Calculated properties

compound, space group, system, functional, remark, result, measured
BaNiS2 (100) surface, P4/nmm, 6.5 Å thick layer, DFT-PBEsol, doubtful, average DOS within approximately ±0.2 eV of the Fermi level 0.716 states/eV per atom, -
CrSiTe3, R-3, -, PBE+D3(BJ), -, cell parameter a 6.743 Å; c 19.82 Å, "a = 6.772, c = 20.671 Å (layered rhombohedral, hexagonal setting, powder XRD)"
LaScTaNbO8, Cm, -, SevenNet-l3i5 (machine-learned potential), -, G_VRH 40.91 GPa; VRH Young's modulus 105.4 GPa; maximum zone-centre phonon frequency ω_max of the modelled cell 874.3 cm⁻¹; Poisson's ratio from the Hill-averaged bulk and shear moduli 0.288; longitudinal acoustic velocity (polycrystalline average) 4.871 km/s; transverse acoustic velocity vT in polycrystalline form 2.659 km/s, -
ZrTiO4 (100) surface, Pmn21, 5.8 Å thick layer, hybrid DFT (HSE06), -, theoretical Eg 5.80 eV, "bulk ZrTiO4 (alloy, Pbcn): band gap = 3.65 eV (diffuse reflectance at room temperature)"
BeCd4Se2Te3 (010) surface, Cm, 8.7 Å thick layer, DFT (r2SCAN), -, electron affinity (EA) 3.77 eV, -
1T'-MoTe2, -, -, PBE+D3(BJ), -, enthalpy of formation -0.24 eV/atom, "formation enthalpy = -0.2902 eV/atom (powder, 298.15 K, quoted from O'Hare and Hope)"
RbNiCl3, P63/mmc, -, DFT-PBEsol, not the ground state, theoretical largest eigenvalue gap in the neighborhood of the Fermi level 0.761 eV; theoretical electronic gap between occupied and empty levels 0.761 eV, -
In2PAs, P3m1, -, PBE0@PBE, -, theoretical lowest direct band-gap energy E_dir 1.403 eV, -
PtNiSi, Imm2, "Ni-site Co (Co_Ni), +3% (110) epitaxial strain, dopant fraction 1/8", DFT-PBEsol, -, ΔE_sub 0.10 eV, -
hexagonal Laves phase ZrAl2, -, "neutral C interstitial (C_i), Al-rich case, periodic cell with 36 atoms", DFT-PBE, -, E_form 1.78 eV, -
In2SSe2, Cm, "two-dimensional crystal, 2-layer", DFT (LDA), doubtful, VBM depth below vacuum 6.41 eV, -
monoclinic NbTe2 (010) surface, -, 5.4 Å thick layer, rev-vdW-DF2, -, work function 5.26 eV, -
NiPt, -, "(100) film, about 9 Å thick ({111} on the underlying cubic axes), with Cu for the outermost Pt", BLYP, -, average DOS within approximately ±0.2 eV of the Fermi level 1.308 states/eV per atom; degree of spin polarisation around EF -63.98 %; largest on-site spin moment 0.699 μB, -
NiAl3, Pnma, -, DFT-PBEsol, -, cell parameter a 6.565 Å; unit-cell edge length b 7.319 Å; c 4.783 Å; theoretical density 4.036 g/cc; mean NN distance 2.429 Å; shortest nearest-neighbor distance 2.427 Å, "a = 6.61 Å (ε, oP16, on the paper's own axes), density = 3.95 g/cm³ (ε)"
Sn3GeI8, R-3m, -, rVV10, -, compression modulus 17 GPa, -
CoCuSi2, Pmc21, -, PET-OMat-S (machine-learned potential), doubtful: it relaxed to a cell whose proportions differ from the given one's by over 8%, atomic volume 12.6 Å3/atom, -